Computed values

monoclinic Mg2RhNiSb2 (space group C2/c) | PBEsol | average DOS within approximately ±0.4 eV of the Fermi level: 0.565 states/eV per atom
monoclinic ordered Bi2Se0.5Te2.5 (space group C2/m), (010) surface plane, 6.5 Å film | HSE06 | calculated band gap: 0.00 eV
MgScAlO4 (space group Imma), neutral F interstitial, 28-atom cell | r2SCAN | net spin magnetic moment per cell: 1 Bohr magnetons | highest spin magnetic moment among all atomic sites: 0.442 Bohr magnetons
tetragonal Cu2O (space group P43212) | PBEsol | atomic volume: 12.4 Å3/atom; vs measured: Cu2O (Pn-3m): volume 12.96 Å³/atom (diffraction)
monoclinic Pt6NbAl8 (space group Cm), close pair | HSE03 | average DOS within approximately ±0.4 eV of the Fermi level: 0.263 states/eV per atom
tetragonal Zr3Te2 (space group I4/mmm), neutral vacant zirconium site (VZr) (13-fold site), 25-atom cell | HSE06+D3(BJ) | average DOS within approximately ±0.4 eV of the Fermi level: 0.494 states/eV per atom
tetragonal RbSrSb (space group P4/nmm) | PET-OMAD-S (machine-learned potential) | C44: 4.23 GPa | Hill-averaged Poisson ratio: 0.315 | longitudinal sound speed in the polycrystalline material: 2.599 km/s | aggregate shear-wave velocity VS: 1.351 km/s | θD from elastic constants: 127.3 K
rhombohedral Sc4Ag2CuAl (space group R-3m), magnesium atom occupying a silver lattice site (MgAg), 1 in 8 | MACE-MPA-0 (machine-learned potential) | substitutional energy: 0.49 eV
Ti2WNi (space group P4/mmm) | MACE-MPA-0 (machine-learned potential) | atomic volume: 14.9 Å3/atom
orthorhombic Mn3Al3SiGe2 (space group Fmm2) | TM (remark: doubtful) | hole eff. mass (directional harmonic avg.): 1.047 m₀
tetragonal MnFeGa2 (space group P4/mmm), neutral antisite gallium on the manganese sublattice (GaMn), 32-atom cell, from the pure elements | SOGGA (remark: doubtful: it includes the strain energy of another functional's geometry) | formation enthalpy: 0.57 eV
hexagonal ordered Cu3In0.5Ga0.5 (space group P-6m2), neutral vacant copper site (VCu) (site 2 of 2), 24-atom cell | LDA | average DOS within approximately ±0.4 eV of the Fermi level: 0.322 states/eV per atom
tetragonal AgInS2 | WC | calculated band gap: 0.34 eV; vs measured: band gap 1.9 eV (chalcopyrite, direct, at unspecified low temperature, electroreflectance)
MoSi2-type Ti2Pd (space group I4/mmm), (101) surface plane, 14.7 Å film | BLYP | work function: 3.00 eV
RbHgBiBr6 (space group P312), (11-20) surface, 14.6 Å film | mBEEF | conduction band minimum below the vacuum level: 4.30 eV
MnGaGe (space group P4/nmm), Zr substituting for Mn, 12.5% Zr | r2SCAN | a-axis length: 4.054 Å | lattice parameter c: 6.018 Å | ⟨dNN⟩ (dopant site, 12-fold coordination): 2.820 Å | volume change per atom: 4.092 %
tetragonal Mn6CoPt (space group P4/mmm), neutral antisite platinum on the cobalt sublattice (PtCo), 32-atom cell | PBEsol+DMFT | largest local d moment surviving at long times in the paramagnet: 1.771 Bohr magnetons | max. d-shell μ_inst: 2.632 Bohr magnetons
rhombohedral ordered PbSnS1.5Se0.5 (space group R-3m), (10-10) surface plane, 4.8 Å film | PBEsol | E_surf: 0.30 J m⁻²
monoclinic ordered Mg2Si0.25Ge0.75O4 (space group Pm) | SevenNet-0 (machine-learned potential) | aggregate shear-wave velocity VS: 4.092 km/s | θD from elastic constants: 606.5 K
tetragonal Hf2TiO6 (space group P42/mnm), (001) surface plane, 14.0 Å film | r²SCAN+D3(BJ) | E_vac − E_VBM: 4.95 eV
sulvanite-type Cu3VSe4 | AM05 | atomic volume: 21.3 Å3/atom
trigonal TaSn4Se10 (space group P-3m1), arsenic atom occupying a selenium lattice site (AsSe) (site 2 of 5), 1 in 30 | rVV10 | substitutional energy: 1.35 eV
rhombohedral Zr2V3Mn (space group R-3m), hafnium atom occupying a zirconium lattice site (Hf_Zr), 1 in 8 | rev-vdW-DF2 | average DOS within approximately ±0.4 eV of the Fermi level: 1.133 states/eV per atom
orthorhombic IrW3O8 (space group Immm) | SCAN (remark: doubtful: it includes the strain energy of another functional's geometry) | mixing energy relative to IrO2 and WO2 in the P42/mnm structure: 12.87 meV/atom
1T-PtSe2 (space group P-3m1), sodium atom occupying a platinum lattice site (NaPt), 1 in 18 | TASK | average DOS within approximately ±0.4 eV of the Fermi level: 0.187 states/eV per atom
orthorhombic YPt5Ga2 (space group Fmmm) | PBEsol | average DOS within approximately ±0.4 eV of the Fermi level: 0.253 states/eV per atom
tetragonal HfNbIn (space group I4mm), (110) surface plane, 17.5 Å film | r²SCAN+D3(BJ) | work function: 4.49 eV
monoclinic SrLa2Al2Ge4 (space group Cm) | PET-OMAD-S (machine-learned potential) | ΔEf: -0.62 eV per atom
tetragonal Ir2NiO6 (space group P42/mnm), (001) surface plane, 18.5 Å film | LDA | work function: 6.15 eV
hexagonal TaNb2AlB8 (space group P6/mmm) | r2SCAN | a-axis length: 3.053 Å | lattice parameter c: 13.47 Å
orthorhombic LiFeN (space group Pmn21) | PBEsol | ΔEf: -0.48 eV per atom
hexagonal Mg3Y3IrPt2 (space group P-62m) | HISS | calculated band gap: 0.00 eV